Calculations on BaMnI4 (I41/amd) with r2SCAN+U yield a calculated least direct gap of 3.99 eV.
Calculations on BaGeTeO6 (P312) with r2SCANh yield a calculated least direct gap of 5.11 eV, a calculated band gap with spin-orbit coupling of 4.95 eV, a density of 5.50 g/cm³ and an energy above competing phases of -54 meV/atom.
Calculations on LiBr·H2O (P2) with r2SCAN+D4 yield a calculated least direct gap of 4.60 eV.
With DFT-HSE06, we obtain for RbK2OI (P4/mmm) a calculated least direct gap of 1.97 eV.
Calculations on Ac4BiO4Br (Cmmm) with r2SCANh yield a calculated least direct gap of 2.54 eV, a density of 8.45 g/cm³ and an energy above competing phases of -59 meV/atom.
With DFT-PBE, we obtain for LaHfTaO6 (Cm) a calculated least direct gap of 4.22 eV.
With DFT-HSE06, we obtain for Ba2ZnH6 (C2) a calculated least direct gap of 4.25 eV.
With DFT-HSE06, we obtain for magnesium indium selenide (P-42m) a calculated least direct gap of 2.06 eV.
Calculations on Li2WO4 (I-42d) with DFT-HSE06 yield a calculated least direct gap of 6.55 eV.
Calculations on Sn3PS4Cl3 (R3) with HSE06+D3 yield a calculated least direct gap of 3.42 eV, a density of 3.30 g/cm³ and an energy above competing phases of 101 meV/atom.
With DFT-HSE06, we obtain for Tl3BiI6 (C2/m) a calculated least direct gap of 1.02 eV.
With DFT-HSE06, we obtain for TlBiF6 (R-3) a calculated least direct gap of 3.40 eV.
With DFT-HSE06, we obtain for Cs2TaOI5 (I4mm) a calculated least direct gap of 1.91 eV.
With DFT-HSE06, we obtain for LiTlTeCl6 (P312) a calculated least direct gap of 3.35 eV.
Calculations on AgPdO2 (P2/m) with DFT-HSE06 yield a calculated least direct gap of 1.78 eV.
Calculations on Cs2Ag2GeS4 (Fddd) with DFT-HSE06 yield a calculated least direct gap of 3.53 eV.
Calculations on elpasolite Cs2NaScBr6 (Fm-3m) with DFT-HSE06 yield a calculated least direct gap of 4.54 eV.
With DFT-HSE06, we obtain for IrVO4 (P21) a calculated least direct gap of 1.34 eV.
Calculations on bismuth selenobromide (Pnma) with DFT-HSE06 yield a calculated least direct gap of 2.37 eV. As measured, BiSeBr (Pnma) has a smallest direct gap of 1.54 eV (film, room-temperature photoluminescence peak).
With r2SCAN+rVV10, we obtain for GdScS3 (Pnma) a calculated least direct gap of 2.08 eV. Experiment gives it a band gap of 2.1 eV (optical band gap).
Calculations on NaNdTe2 (I41/amd) with DFT-HSE06 (remark: 4f levels left out) yield a calculated least direct gap of 1.58 eV.
With r2SCAN+U, we obtain for CdFeF4 (P21/c) a calculated least direct gap of 1.44 eV.
Calculations on Li4SnS3 (R-3m) with DFT-HSE06 yield a calculated least direct gap of 2.42 eV.
With DFT-PBE, we obtain for BaEr3O4N (Cmc21) (remark: 4f levels left out) a calculated least direct gap of 2.27 eV.